Simulation summary

1. Se3 Sn2 Sr1 [Immm]: DFT (LDA) calculated smallest direct gap 0.619 eV
2. C₉H₅N [P1̄], under 1 GPa: r²SCAN+D3(BJ) lattice constant a 3.631 Å, lattice constant b 8.556 Å, lattice constant c 10.07 Å, density 1.407 g/cm³, mean distance to the nearest neighbour 1.147 Å, shortest distance from N to its first shell of neighbours 1.335 Å
3. Fe2 Ga5 Sr1 [Immm]: PET-OMat-S (machine-learned potential) shear modulus (Hill average) 31.00 GPa, Young's modulus (Hill average) 77.70 GPa, Poisson's ratio (Hill average) 0.253, longitudinal speed of sound in a polycrystal 3.872 km/s, transverse speed of sound in a polycrystal 2.227 km/s, elastic Debye temperature 279.9 K
4. Ta3NbSn2Se12 [P1]: DFT-PBEsol density 6.832 g/cm³, mean distance to the nearest neighbour 2.479 Å, lattice constant a 5.710 Å, lattice constant b 7.402 Å, lattice constant c 11.00 Å, mean distance from the Se site to its first shell of neighbours 2.568 Å
5. Pd1 Sb3 Sr1 [I4mm]: WC calculated band gap 0.00 eV
6. Ba2LaNbO6 [C2/m], +3% uniaxial strain along [010]: hybrid DFT (HSE06) volume 16.2 Å³ per atom; vs experiment: unstrained Ba2LaNbO6 (C2/m): volume = 15.61 Å³/atom (300 K, diffraction)
7. Si1 Ti1 [P4/mmm], at the lattice parameters of TiAl: DFT (r2SCAN) (remark: doubtful) density of states within about 0.2 eV of the Fermi level 0.597 states/eV per atom
8. Cr1 Ni2 Rh1 [F222], under biaxial strain of +2.4% in the (001) plane: DFT (r2SCAN) (remark: doubtful) density of states within about 0.4 eV of the Fermi level 1.201 states/eV per atom, largest spin moment on one atom 2.798 μB, mean in-plane stress, positive in tension 5.972 GPa
9. Bi1 Cu6 Sn1 [P6̄m2]: HISS density of states within about 0.2 eV of the Fermi level 0.186 states/eV per atom
10. Ga1 Mn3 Zr2 [R3̄m], under 5 GPa: SCAN density of states within about 0.2 eV of the Fermi level 0.802 states/eV per atom
11. Au2 Ba2 F2 S1 Te1 [P4mm]: PET-MAD-S 1.6 (machine-learned potential) volume 23.0 Å³ per atom
12. Sc2BC2 [I4/mmm], +0.75% biaxial strain in the (001) plane: MACE-MPA-0 (machine-learned potential) lowest optical phonon at the zone centre (negative if imaginary) 199.3 cm⁻¹
13. Sr2Lu2O5 [P4/mmm]: SevenNet-l3i5+D3(BJ) (machine-learned potential) formation energy -3.22 eV per atom
14. Ca1 Co1 H6 Na1 [F4̄3m]: optB88-vdW electron effective mass 0.71 electron masses
15. HfZrS3Se [Pm]: rev-vdW-DF2 formation energy -1.63 eV per atom
16. Au1 Zn5 [Cmmm]: DFT (LDA) reflectance at 589 nm 85.97 %, refractive index at 589 nm 1.117, extinction coefficient at 589 nm 5.230, refractive index at 193 nm 0.624, extinction coefficient at 193 nm 1.711